Calculated properties

Q: What does HSE06 give for the (010) surface of GdNbO₄ (gadolinium orthoniobate) (C2/c, No. 15) (5.5 Å film)?
A: The calculated band gap is 5.56 eV.
In experiments on bulk GdNbO4 (monoclinic fergusonite, C2/c), the band gap is 4.93 eV (powder, UV-vis diffuse reflectance).

Task: estimate the HSE06 result for SiS₂ (silicon(IV) sulfide) (Pna2₁, No. 33).
Answer: calculated band gap 4.20 eV

Task: estimate the HSE12 result for Pd2PTe3 (P-3m1).
Answer: calculated band gap 0.00 eV

Task: estimate the r2SCAN result for the (101̄0) surface of GdCuCd intermetallic (P6̄2m, No. 189) (12.8 Å film).
Answer: calculated band gap 0.00 eV

Task: estimate the HSE06 result for Ag₂HgGeS₃Te (Cm, No. 8).
Answer: calculated band gap 0.87 eV

Task: estimate the HSE06 result for a (100)-oriented slab of BaGa₃Al intermetallic (about 11 Å thick).
Answer: calculated band gap 0.00 eV

Task: estimate the LDA result for the (0001) surface of ZrZn₃ intermetallic (P6₃/mmc, No. 194) (6.5 Å film).
Answer: calculated band gap 0.00 eV

Task: estimate the HSE06+D3 result for a two-dimensional (2D) nanosheet of InSbSe₃ (Cmc2₁, No. 36) (2 layers).
Answer: calculated band gap 0.87 eV
As measured, bulk InSbSe3 (α, orthorhombic) has a band gap of 1.1 eV.

Q: What does HSE06 give for zinc cadmium mercury oxide (ZnCd₃Hg₂O₆) (Cm, No. 8)?
A: The calculated band gap is 1.47 eV.

Task: estimate the optB88-vdW result for a two-dimensional (2D) nanosheet of YSiTe₃ (P3̄1m, No. 162) (1 layer).
Answer: calculated band gap 1.04 eV

Q: What does PBEsol give for the (010) surface of ZnTiN2 (Pna21) (13.0 Å film)?
A: The calculated band gap is 1.84 eV.

Q: What does HISS+SOC give for Pt2Cu (Pnma)?
A: The calculated band gap is 0.00 eV.

Q: What does LDA give for a (101)-oriented slab of TiAg intermetallic (about 14 Å thick, with Au for the outermost Ag)?
A: The calculated band gap is 0.00 eV.

Task: estimate the MN15-L result for BaCuO₂ (barium cuprate) (P4/mmm, No. 123).
Answer: calculated band gap 0.00 eV

Q: What does PBEsol give for the (010) surface of PtNi₅Al₆ intermetallic (Cmmm, No. 65) (12.3 Å film)?
A: The calculated band gap is 0.00 eV.

Q: What does HISS give for a (110)-oriented slab of MgScRhPd intermetallic (about 11 Å thick, with Ag for the outermost Mg)?
A: The calculated band gap is 0.00 eV.